Calculated properties

beta-AlF6K3 by SCAN -> calculated Eg^dir 7.63 eV
Cs2ZnGe3Te8 in P212121 by BLYP (remark: it relaxed far from the starting structure) -> a 8.582 angstrom, lattice parameter b 16.681 angstrom, lattice parameter c 19.321 angstrom [expt.: a = 8.134, b = 13.114, c = 18.826 Å (293 K, diffraction, on the paper's own axes)]
O3SeZn in Pbca, orthorhombic by rev-vdW-DF2 -> calculated Eg^dir 4.04 eV
NaNO2 in Imm2 by rev-vdW-DF2 -> single-crystal elastic constant C33 67.1 GPa, single-crystal elastic constant C44 13.5 GPa, single-crystal elastic constant C66 9.3 GPa
rock-salt AgBr in Fm-3m by r2SCAN+D4 -> atomic volume 23.8 Å³/atom [expt.: volume 24.04 Å³/atom (diffraction)]
CrB-type SiY by LDA -> formation energy -0.94 eV atom⁻¹ [expt.: formation enthalpy -135 kJ/mol (298 K)]
elpasolite BiCl6Cs2Na by PBE -> atomic volume 33.8 Å³/atom [expt.: volume 31.87 Å³/atom (298 K, diffraction)]
B6Si in Pm-3m, cubic by r2SCAN+rVV10 -> formation energy 0.51 eV atom⁻¹ [expt.: B6Si (phase not stated): formation enthalpy -117 kJ/mol]
antifluorite BBe2 by r2SCAN -> formation energy 0.05 eV atom⁻¹ [expt.: formation enthalpy -16.7 kcal/mol, or -0.241 eV/atom (298 K)]
Nd2O7Zr2 in Fd-3m, cubic by r2SCAN (remark: the highest of several) -> long-wavelength LO phonon frequency ωLO 667 1/cm
Heusler AlNi2Zr by PBEsol -> a 6.058 angstrom [expt.: a = 6.123 Å (Cu2MnAl type)]
zinc-blende SZn in F-43m, cubic by HSE06 -> highest zone-center phonon frequency with LO-TO splitting 345 1/cm, long-wavelength LO phonon frequency ωLO 345 1/cm [expt.: zone-centre LO phonon 350 cm⁻¹ (zincblende)]
orthorhombic perovskite GaLaO3 by r2SCANh -> a 5.486 angstrom, lattice parameter b 7.761 angstrom, lattice parameter c 5.508 angstrom [expt.: a = 5.49, b = 7.771, c = 5.523 Å (diffraction, on the paper's own axes)]
O5S2Sm2Ti2 in I4/mmm, tetragonal by HSE06+D3 (remark: 4f levels left out) -> calculated VBM–CBM gap 1.99 eV [expt.: band gap 2.13 eV]
cubic Laves phase Cr2Nb by vdW-DF-cx -> Nb spin magnetic moment ms 0.00 μ_B, Cr spin magnetic moment ms 0.00 μ_B
monoclinic Ga2O3 by r2SCANh -> formation energy -2.11 eV atom⁻¹ [expt.: formation enthalpy -1089.1 kJ/mol (monoclinic, 298 K)]